Simulation summary

| Compound | Space group | Case | expt. | Functional | Remark | Result |
|---|---|---|---|---|---|---|
| SnPbS₂ | P4/mmm | - | SnPbS2 (teallite, Pnma): density = 6.567 g/cm³ (calculated from X-ray cell) | DFT (PBEsol) | - | a 4.122 Å; length of lattice vector c 5.824 Å; ρ 6.545 g/cc; nearest-neighbor distance averaged over all atoms 2.912 Å; minimum first-shell coordination distance d_min of Pb 2.912 Å; distance from lead to the furthest atom in its first coordination sphere 2.915 Å |
| A15 Ti₃Ir | - | (111)-plane biaxial strain: -2% | - | DFT (r2SCAN) | - | density of states within about 0.2 eV of the Fermi energy 1.146 states/eV per atom; E(ε) − E(0) 2.753 meV/atom; average in-plane normal stress (+ tensile, − compressive) -3.130 GPa |
| alpha-PbO2-type GeO₂ | - | - | GeO2 (tetragonal, P42/mnm): density = 6.239 g/cm³ (298 K) | DFT (PBEsol) | - | ρ 6.271 g/cc; nearest-neighbor distance averaged over all atoms 1.875 Å; a 4.326 Å; b-axis lattice constant 5.346 Å; length of lattice vector c 4.792 Å; average nearest-neighbor distance at the 6-coordinate Ge site 1.902 Å |
| LiAg₃O₂ | Ibam | (001)-plane biaxial strain: +1% | unstrained LiAg3O2 (Ibam): volume = 14.10 Å³/atom (diffraction) | DFT (PBE) | - | average volume per atom 15 Å^3/atom |
| Au₂Bi | Fd3̄m | - | - | DFT (PBE) | - | density of states within about 0.2 eV of the Fermi energy 0.236 states/eV per atom |
| InGa₂AlO₆ | Cm | under 12 GPa | - | PW91 | - | hole eff. mass (directional harmonic avg.) 3.143 m_e |
| CuPt-type In₀.₅Ga₀.₅As | - | (0001)-plane biaxial strain: -1.2% | - | DFT (PBEsol) | - | average volume per atom 25 Å^3/atom |
| SnPd₄Te₅Se₅ | P3m1 | - | - | r2SCAN+rVV10 | - | average volume per atom 23 Å^3/atom |
| Sn2GeSi | R3m | - | - | TPSS | - | average volume per atom 29 Å^3/atom |
| IrNiSi₄ | R3̄m | - | - | DFT (PBEsol) | - | ΔHf -0.5 eV/atom |
| CrCuSeTe | P3m1 | - | - | hybrid DFT (HSE06) | - | highest spin magnetic moment among all atomic sites 3.304 Bohr magnetons |
| WV₂ReS₈ | P6̄m2 | fixed WMo₂ReS₈ cell | - | optB86b-vdW | - | density of states within about 0.4 eV of the Fermi energy 0.602 states/eV per atom |
| Pt₃Al | Pm3̄m | - | a = 3.876 Å (Cu3Au type); Pt3Al (phase not stated): density = 17.453 g/cm³ (X-ray) | DFT (PBE) | - | ρ 16.91 g/cc; nearest-neighbor distance averaged over all atoms 2.770 Å; a 3.917 Å; average nearest-neighbor distance at the 12-coordinate Al site 2.770 Å |
| MgIn2S2Se2 | C2 | - | - | PET-OMat-S (machine-learned potential) | - | minimum optical phonon frequency ω_min at the Γ point (imaginary modes negative) 68.24 cm^-1 |
| CoAg₂Al | P3m1 | - | - | LDA (VWN) | doubtful | net spin moment 0.2 μ_B/atom |
| WTi₂VO₈ | Pmmm | ε_[100] = -0.5%, uniaxial | - | PW91 | - | net spin moment 0.2 μ_B/atom |